Computed values

formula, space group, system, functional, remark, result, experiment
VNiSi, #12, on the lattice of TaNiSi, r2SCAN+rVV10, -, electronic DOS in a window of about ±0.2 eV centered on the Fermi energy 0.781 states/eV per atom, -
tetragonal MoB, -, -, DFT-HSE06, doubtful: it includes the strain energy of another functional's geometry, formation enthalpy -0.55 eV/atom, "formation enthalpy -104 kJ/mol, or -0.538 eV per atom (at 298 K)"